First-principles data

Hf3InN [Cmcm] / r²SCAN / hyperbolic bandwidth: 0.00 eV / chroma C*: 4 / CIELAB L*: 75.8 / redness (a*): -1 / b*: 4 / minimum principal-axis plasma energy ħω_p,min: 2.33 eV
SnCuTi [#186] / r2SCAN+rVV10 / volume per atom: 17 Å^3/atom
Pt₂Si [#139], (001) surface / GGA-PBEsol / work function Φ: 5.0 eV; vs experiment: Pt2Si (I4/mmm): work function 5.17 eV (photoemission in ultrahigh vacuum)
MnCuTlS₂ [#119] / r²SCAN / ΔE_f: -0.7 eV atom⁻¹
sulvanite Cu3VS4 [P-43m] / HSE / calculated direct band gap: 2.37 eV
NiLa₃Cl₃ [#221] / r2SCAN+rVV10 / maximum local magnetic moment: 0.28 μ_B / saturation magnetic polarisation J_s: 0.00 T / absolute value of the spin polarization at E_F: 0.00 % / energy change from FM to the most stable non-FM ordering: -20.8 meV per magnetic atom
Pd₅K [#191] / r2SCAN, with independent particles / film k at 365 nm: 2.48 / real part of the film's complex refractive index at 365 nm: 1.22
PtBiSbO₆ [#163] / HSE06 with spin-orbit coupling, on the junction's k-mesh / calculated band gap of the junction material with spin-orbit coupling: 2.63 eV
Y₄AsS₃ [#139] / r²SCAN / theoretical density: 4.96 g/cm³ / energy relative to competing phases: -1 meV per atom / cohesive energy (E_coh): 5.69 eV atom⁻¹ / density of states at the Fermi level: 0.41 per eV per atom
La₃SbSe₂ [#71] / r²SCAN / theoretical density: 6.25 g/cm³ / energy relative to competing phases: 8 meV per atom / density of states at the Fermi level: 0.49 per eV per atom
spinel Fe₂CdO₄ / r2SCAN+U / maximum local magnetic moment: 4.02 μ_B / saturation magnetic polarisation J_s: 0.00 T / energy change from FM to the most stable non-FM ordering: -19 meV per magnetic atom
GaZnPS [#160] / HSE / calculated electronic band gap: 2.8 eV
Ga₃O₇As [#160] / r2SCAN+rVV10 / theoretical density: 5.20 g/cm³ / energy relative to competing phases: 26 meV per atom / cohesive energy (E_coh): 4.76 eV atom⁻¹
GaZnAg₂ [#225] / r²SCAN / magnetic moment per atom: 0.0 μB/atom
CaV3O8 [P-1] / r2SCAN+U / shear modulus μ: 46 GPa / elastic modulus (E): 116 GPa
Nb₃ScC₄ [#65] / r²SCAN / magnetic moment per atom: 0.0 μB/atom